Computed values

compound & space group & system & functional & remark & result & experiment \\
\hline
Tl2Y2S3O & Pm & -2% biaxial strain in the (001) plane & PBEsol & - & harmonic average of the effective mass of holes over crystal directions 0.392 m_e; strain energy per atom 7.104 meV atom⁻¹; average in-plane stress (tensile positive) -2.388 GPa & - \\
AlGaInSb$_{3}$ & No. 44 & uniaxially strained by +1% along [001], zero transverse strain & PET-MAD-S 1.6 (machine-learned potential) & without LO-TO splitting & top zone-centre optical mode 314 cm-1 & - \\
ReVTa & No. 74 & +2% [001] uniaxial strain & PBEsol & - & unit-cell edge length a 4.987 Å; b 5.112 Å; c 7.255 Å; crystallographic density D$_{x}$ 15.02 g/cc; average nearest-neighbour interatomic distance 2.663 Å; shortest Re–neighbor distance in the first coordination shell 2.545 Å & - \\
Ti$_{3}$SrBa$_{2}$O$_{9}$ & No. 38 & +1.6% (001) biaxial strain & PBEsol & doubtful: the result may have an error that comes from the set-up or the analysis & m$_{e}$* 0.81 m_e & - \\
BeLiP & No. 129 & - & PET-OMat-S (machine-learned potential) & - & elastic tensor component C$_{44}$ 42.62 GPa; Poisson's ratio ν$_{H}$ in the Hill approximation 0.192; polycrystalline longitudinal sound velocity 7.741 km/s; S-wave velocity of the polycrystalline material 4.778 km/s; Debye temperature from elastic constants 667.4 K & - \\
ZnMn$_{3}$Rb$_{4}$F$_{12}$ & No. 229 & - & PBE+U & - & largest on-site spin moment 4.670 μ_B & - \\
RbKFBr & No. 47 & at 2 GPa & LDA & - & average volume per atom 23.2 A^3/atom & - \\
Ga2PAs & P3m1 & - & PBEsol+D3(BJ) & - & Debye temperature from elastic constants 371.6 K & - \\
Ni$_{5}$Pd$_{4}$Fe$_{2}$Mn & No. 25 & - & PET-OMat-S (machine-learned potential) & - & bulk modulus 137 GPa & - \\
HfPbO$_{3}$ & No. 160 & +1% (0001) biaxial strain & PBE & - & unit-cell edge length a 5.938 Å; c 7.261 Å; crystallographic density D$_{x}$ 9.745 g/cc; average nearest-neighbour interatomic distance 2.133 Å; shortest O–neighbor distance in the first coordination shell 2.047 Å; largest O–ligand distance in the first coordination shell 2.171 Å & - \\
Sn$_{4}$ZnMgO$_{10}$ & No. 38 & - & PBEsol+U & - & m$_{e}$* 0.24 m_e & - \\
O3-NaRhO2 & R-3m & -0.75% biaxial strain in the (0001) plane & PBE & - & strain energy per atom 1.143 meV atom⁻¹; average in-plane stress (tensile positive) -2.183 GPa & - \\
TaLi$_{5}$Se$_{5}$ & No. 12 & - & PBE & - & crystallographic density D$_{x}$ 4.273 g/cc; average nearest-neighbour interatomic distance 2.570 Å; unit-cell edge length a 12.93 Å; b 5.081 Å; c 7.624 Å; angle between the a and c axes of the conventional cell 108.6 deg & - \\
Hf2Zr3Se10 & C2/m & +0.75% uniaxial strain along [010] & PBE & - & unit-cell edge length a 12.59 Å; b 5.040 Å; c 11.94 Å; crystallographic density D$_{x}$ 7.039 g/cc; average nearest-neighbour interatomic distance 2.687 Å; shortest Hf–neighbor distance in the first coordination shell 2.660 Å & - \\
AuNa$_{2}$ & No. 140 & - & PBEsol & - & near-Fermi-level density of states (DOS, window half-width ≈ 0.2 eV) 0.306 states/eV per atom & - \\
Cu$_{3}$Ni$_{3}$LiGe & No. 38 & - & r2SCAN+rVV10 & - & calculated electronic band gap 0.00 eV & - \\
TiGd$_{2}$N$_{3}$ & No. 71 & -1% (100) biaxial strain & SevenNet-0 (machine-learned potential) & - & average volume per atom 13.1 A^3/atom & - \\
TiO$_{2}$(B) & No. 12 & uniaxially strained by +3.6% along [001], zero transverse strain & PBE & doubtful & harmonic average of the effective mass of holes over crystal directions 3.889 m_e & unstrained TiO2 (anatase, I41/amd): hole mass 0.8 m_e (298 K) \\
VTi$_{2}$CN$_{2}$ & No. 44 & - & LDA & - & calculated electronic band gap 0.00 eV & - \\
CuIn2O4 & Fd-3m & - & PET-OMat-S (machine-learned potential) & - & average volume per atom 13.2 A^3/atom & CuIn2O4 (I4/mmm): volume 13.51 Å³/atom (diffraction) \\
Li$_{3}$SbTe$_{3}$S & No. 160 & - & SevenNet-l3i5 (machine-learned potential) & - & elastic tensor component C$_{44}$ 6.86 GPa & - \\
MnPt$_{2}$Fe$_{3}$ & No. 123 & - & PBEsol & - & crystallographic density D$_{x}$ 13.02 g/cc; average nearest-neighbour interatomic distance 2.596 Å; unit-cell edge length a 2.699 Å; c 10.73 Å; average distance from the Fe site to its first coordination shell 2.682 Å & - \\
K$_{5}$RbCl$_{6}$ & No. 12 & - & PBE+D3 & - & m$_{e}$* 0.46 m_e & - \\
GaAl3P3As & R3m & - & LDA & - & harmonic average of the effective mass of holes over crystal directions 0.289 m_e & - \\
TaTi3Si4 & Pmmm & -1% uniaxial strain along [001] & PW91 & - & near-Fermi-level density of states (DOS, window half-width ≈ 0.2 eV) 0.585 states/eV per atom & - \\
Ni$_{2}$GeSi & No. 31 & - & SCAN & - & near-Fermi-level density of states (DOS, window half-width ≈ 0.2 eV) 0.269 states/eV per atom & - \\
SnSi$_{3}$O$_{8}$ & No. 5 & - & rigid-ion Morse (force field) & - & average volume per atom 14.8 A^3/atom & - \\
MgHgS2 & R3m & - & LDA & - & average volume per atom 23.2 A^3/atom & - \\
FeLiPO$_{4}$ & No. 62 & - & PBEsol & not the ground state & average volume per atom 10.2 A^3/atom & volume 10.40 Å³/atom (293 K, diffraction) \\
zinc blende SiSn & - & - & LDA & doubtful: it includes the strain energy of another functional's geometry & energy difference ΔE with respect to the Cm phase 31.40 meV atom⁻¹ & - \\
VNi$_{2}$Sb & No. 225 & - & PET-OMat-S (machine-learned potential) & without LO-TO splitting & top zone-centre optical mode 177 cm-1 & - \\
HfZrSr$_{2}$O$_{6}$ & No. 25 & - & MACE-MPA-0 (machine-learned potential) & without LO-TO splitting & top zone-centre optical mode 780 cm-1 & - \\